Compound  Space group  Method  Remark  Average volume per atom [Å3/atom]  lab value
hexagonal NbCrAlC (niobium chromium aluminum carbide)  P-6m2  PET-OMat-S (machine-learned potential)  -  13.1  -
SnPb3S4  Pm-3m  r²SCAN  -  26.2  -
Pt2Si  I4/mmm  SevenNet-l3i5 (machine-learned potential)  doubtful  15.8  volume = 15.49 Å³/atom (diffraction)
orthorhombic MgIn2Sn intermetallic  Cmmm  PET-OMat-S (machine-learned potential)  -  25.9  -